W<sub>4</sub>Fe<sub>5</sub>Ge (P4/mmm)
functional: r2SCAN meta-GGA
remark: doubtful: two programs disagree under PBEsol
refractive index at 589 nm: 3.758
k (589 nm): 3.003
k (193 nm): 2.931

Heusler MnCo<sub>2</sub>Ge, biaxial ε<sub>∥</sub> = +1.5%, (001) plane
functional: DFT (PBEsol)
total magnetic moment per atom: 1.25 μB/atom
observed: unstrained MnCo2Ge (Fm-3m): saturation moment per atom 1.232 μB